Simulation summary

| crystal | space group | experiment | functional | remark | result |
|---|---|---|---|---|---|
| PtSeO4 | C2/c, No. 15 | - | DFT-HSE06 | - | lattice thermal conductivity along a at 300 K by the Boltzmann equation in HSE06 9.01 W/(m K); lattice thermal conductivity along b at 300 K by the Boltzmann equation in HSE06 5.83 W/(m K); lattice thermal conductivity along c at 300 K by the Boltzmann equation in HSE06 8.54 W/(m K); free path beyond which half of the heat is carried at 300 K by the Boltzmann equation in HSE06 43.4 nm; mean lattice thermal conductivity with one isotope of each element at 300 K by the Boltzmann equation in HSE06 7.75 W/(m K); share of the heat-carrying phonons' scattering that is by four-phonon collisions at 300 K by the Boltzmann equation in HSE06 27.0 % |
| Li3LuO3 | R-3, No. 148 | - | DFT-HSE06 | - | lattice thermal conductivity along a at 300 K by the Boltzmann equation in HSE06 4.21 W/(m K); lattice thermal conductivity along b at 300 K by the Boltzmann equation in HSE06 4.21 W/(m K); lattice thermal conductivity along c at 300 K by the Boltzmann equation in HSE06 3.57 W/(m K); free path beyond which half of the heat is carried at 300 K by the Boltzmann equation in HSE06 46.3 nm; mean lattice thermal conductivity with one isotope of each element at 300 K by the Boltzmann equation in HSE06 4.01 W/(m K); share of the heat-carrying phonons' scattering that is by four-phonon collisions at 300 K by the Boltzmann equation in HSE06 6.0 % |
| Cu2InAlS4 | I-4, No. 82 | - | DFT-HSE06 | - | lattice thermal conductivity along a at 300 K by the Boltzmann equation in HSE06 5.98 W/(m K); lattice thermal conductivity along b at 300 K by the Boltzmann equation in HSE06 5.98 W/(m K); lattice thermal conductivity along c at 300 K by the Boltzmann equation in HSE06 6.03 W/(m K); free path beyond which half of the heat is carried at 300 K by the Boltzmann equation in HSE06 175.3 nm; mean lattice thermal conductivity with one isotope of each element at 300 K by the Boltzmann equation in HSE06 6.02 W/(m K); share of the heat-carrying phonons' scattering that is by four-phonon collisions at 300 K by the Boltzmann equation in HSE06 15.0 % |
| sanmartinite (zinc tungsten oxide) | - | thermal conductivity 4.54 W/(m K) (along c, 300 K, steady-state longitudinal heat flow) | DFT-HSE06 | - | lattice thermal conductivity along a at 300 K by the Boltzmann equation in HSE06 3.55 W/(m K); lattice thermal conductivity along b at 300 K by the Boltzmann equation in HSE06 1.94 W/(m K); lattice thermal conductivity along c at 300 K by the Boltzmann equation in HSE06 5.44 W/(m K); free path beyond which half of the heat is carried at 300 K by the Boltzmann equation in HSE06 8.1 nm; mean lattice thermal conductivity with one isotope of each element at 300 K by the Boltzmann equation in HSE06 3.67 W/(m K); share of the heat-carrying phonons' scattering that is by four-phonon collisions at 300 K by the Boltzmann equation in HSE06 11.3 % |
| YGaO3 | R-3 | - | DFT-HSE06 | - | lattice thermal conductivity along a at 300 K by the Boltzmann equation in HSE06 5.77 W/(m K); lattice thermal conductivity along b at 300 K by the Boltzmann equation in HSE06 5.77 W/(m K); lattice thermal conductivity along c at 300 K by the Boltzmann equation in HSE06 6.03 W/(m K); free path beyond which half of the heat is carried at 300 K by the Boltzmann equation in HSE06 36.2 nm; mean lattice thermal conductivity with one isotope of each element at 300 K by the Boltzmann equation in HSE06 5.86 W/(m K); share of the heat-carrying phonons' scattering that is by four-phonon collisions at 300 K by the Boltzmann equation in HSE06 4.6 % |
| AgIn3As2Te2 | P-4m2 | - | DFT-HSE06 | k-mesh untested | lattice thermal conductivity along a at 300 K by the Boltzmann equation in HSE06 3.53 W/(m K); lattice thermal conductivity along b at 300 K by the Boltzmann equation in HSE06 3.53 W/(m K); lattice thermal conductivity along c at 300 K by the Boltzmann equation in HSE06 1.83 W/(m K); mean lattice thermal conductivity with one isotope of each element at 300 K by the Boltzmann equation in HSE06 2.97 W/(m K); lattice thermal conductivity in its best direction at 300 K by the Boltzmann equation in HSE06 3.53 W/(m K) |
| thortveitite (scandium pyrosilicate) | C2/m, No. 12 | thermal conductivity 9.3 W/(m K) (polycrystal, 295 K, steady-state thermoreflectance) | DFT-HSE06 | - | lattice thermal conductivity along a at 300 K by the Boltzmann equation in HSE06 10.34 W/(m K); lattice thermal conductivity along b at 300 K by the Boltzmann equation in HSE06 9.71 W/(m K); lattice thermal conductivity along c at 300 K by the Boltzmann equation in HSE06 11.47 W/(m K); free path beyond which half of the heat is carried at 300 K by the Boltzmann equation in HSE06 48.6 nm; mean lattice thermal conductivity with one isotope of each element at 300 K by the Boltzmann equation in HSE06 10.53 W/(m K); share of the heat-carrying phonons' scattering that is by four-phonon collisions at 300 K by the Boltzmann equation in HSE06 12.5 % |
| PbCd2O4 | Imma, No. 74 | - | DFT-HSE06 | - | lattice thermal conductivity along a at 300 K by the Boltzmann equation in HSE06 8.51 W/(m K); lattice thermal conductivity along b at 300 K by the Boltzmann equation in HSE06 10.67 W/(m K); lattice thermal conductivity along c at 300 K by the Boltzmann equation in HSE06 9.10 W/(m K); free path beyond which half of the heat is carried at 300 K by the Boltzmann equation in HSE06 117.3 nm; mean lattice thermal conductivity with one isotope of each element at 300 K by the Boltzmann equation in HSE06 9.51 W/(m K); share of the heat-carrying phonons' scattering that is by four-phonon collisions at 300 K by the Boltzmann equation in HSE06 7.0 % |
| cubic yttrium sesquioxide | Ia-3, No. 206 | thermal conductivity 13.4 W/(m K) (single crystal, 298 K), thermal conductivity 14 W/(m K) (293 K) | DFT-HSE06 | - | lattice thermal conductivity along a at 300 K by the Boltzmann equation in HSE06 12.93 W/(m K); lattice thermal conductivity along b at 300 K by the Boltzmann equation in HSE06 12.93 W/(m K); lattice thermal conductivity along c at 300 K by the Boltzmann equation in HSE06 12.93 W/(m K); free path beyond which half of the heat is carried at 300 K by the Boltzmann equation in HSE06 126.2 nm; mean lattice thermal conductivity with one isotope of each element at 300 K by the Boltzmann equation in HSE06 13.02 W/(m K); share of the heat-carrying phonons' scattering that is by four-phonon collisions at 300 K by the Boltzmann equation in HSE06 2.0 % |
| Eu2SiO4 | P21/c | - | DFT-HSE06 | without scattering by spins | lattice thermal conductivity along a at 300 K by the Boltzmann equation in HSE06 1.28 W/(m K); lattice thermal conductivity along b at 300 K by the Boltzmann equation in HSE06 1.79 W/(m K); lattice thermal conductivity along c at 300 K by the Boltzmann equation in HSE06 1.31 W/(m K); mean lattice thermal conductivity with one isotope of each element at 300 K by the Boltzmann equation in HSE06 1.44 W/(m K); lattice thermal conductivity in its best direction at 300 K by the Boltzmann equation in HSE06 1.79 W/(m K) |
| Ba2MnTeO6 | Fm-3m | - | DFT-HSE06 | without scattering by spins | lattice thermal conductivity along a at 300 K by the Boltzmann equation in HSE06 5.05 W/(m K); lattice thermal conductivity along b at 300 K by the Boltzmann equation in HSE06 5.05 W/(m K); lattice thermal conductivity along c at 300 K by the Boltzmann equation in HSE06 5.05 W/(m K); mean lattice thermal conductivity with one isotope of each element at 300 K by the Boltzmann equation in HSE06 5.08 W/(m K); lattice thermal conductivity in its best direction at 300 K by the Boltzmann equation in HSE06 5.05 W/(m K) |
| MgSn(BO3)2 | R-3, No. 148 | - | DFT-HSE06 | - | lattice thermal conductivity along a at 300 K by the Boltzmann equation in HSE06 15.94 W/(m K); lattice thermal conductivity along b at 300 K by the Boltzmann equation in HSE06 15.94 W/(m K); lattice thermal conductivity along c at 300 K by the Boltzmann equation in HSE06 10.73 W/(m K); free path beyond which half of the heat is carried at 300 K by the Boltzmann equation in HSE06 51.5 nm; mean lattice thermal conductivity with one isotope of each element at 300 K by the Boltzmann equation in HSE06 14.85 W/(m K); share of the heat-carrying phonons' scattering that is by four-phonon collisions at 300 K by the Boltzmann equation in HSE06 3.2 % |
| dolomite-type BaTi(BO3)2 | R-3 | - | DFT-HSE06 | - | lattice thermal conductivity along a at 300 K by the Boltzmann equation in HSE06 4.20 W/(m K); lattice thermal conductivity along b at 300 K by the Boltzmann equation in HSE06 4.20 W/(m K); lattice thermal conductivity along c at 300 K by the Boltzmann equation in HSE06 1.30 W/(m K); free path beyond which half of the heat is carried at 300 K by the Boltzmann equation in HSE06 3.1 nm; mean lattice thermal conductivity with one isotope of each element at 300 K by the Boltzmann equation in HSE06 3.27 W/(m K); share of the heat-carrying phonons' scattering that is by four-phonon collisions at 300 K by the Boltzmann equation in HSE06 19.2 % |
| aluminium antimonide (AlSb) | - | thermal conductivity 0.6 W/(cm K), or 60 W/(m K) (298 K, lattice part), thermal conductivity 57 W/(m K) (zincblende, 298 K) | DFT-HSE06 | - | lattice thermal conductivity along a at 300 K by the Boltzmann equation in HSE06 60.69 W/(m K); lattice thermal conductivity along b at 300 K by the Boltzmann equation in HSE06 60.69 W/(m K); lattice thermal conductivity along c at 300 K by the Boltzmann equation in HSE06 60.69 W/(m K); free path beyond which half of the heat is carried at 300 K by the Boltzmann equation in HSE06 340.9 nm; mean lattice thermal conductivity with one isotope of each element at 300 K by the Boltzmann equation in HSE06 63.96 W/(m K); share of the heat-carrying phonons' scattering that is by four-phonon collisions at 300 K by the Boltzmann equation in HSE06 22.6 % |
| PbSn(BO3)2 | R-3, No. 148 | - | DFT-HSE06 | - | lattice thermal conductivity along a at 300 K by the Boltzmann equation in HSE06 4.88 W/(m K); lattice thermal conductivity along b at 300 K by the Boltzmann equation in HSE06 4.88 W/(m K); lattice thermal conductivity along c at 300 K by the Boltzmann equation in HSE06 2.78 W/(m K); free path beyond which half of the heat is carried at 300 K by the Boltzmann equation in HSE06 13.9 nm; mean lattice thermal conductivity with one isotope of each element at 300 K by the Boltzmann equation in HSE06 4.25 W/(m K); share of the heat-carrying phonons' scattering that is by four-phonon collisions at 300 K by the Boltzmann equation in HSE06 12.2 % |
| Mg2InCr3S8 | R-3m, No. 166 | - | DFT-HSE06 | without scattering by spins | lattice thermal conductivity along a at 300 K by the Boltzmann equation in HSE06 11.71 W/(m K); lattice thermal conductivity along b at 300 K by the Boltzmann equation in HSE06 11.71 W/(m K); lattice thermal conductivity along c at 300 K by the Boltzmann equation in HSE06 12.25 W/(m K); mean lattice thermal conductivity with one isotope of each element at 300 K by the Boltzmann equation in HSE06 12.02 W/(m K); lattice thermal conductivity in its best direction at 300 K by the Boltzmann equation in HSE06 12.25 W/(m K) |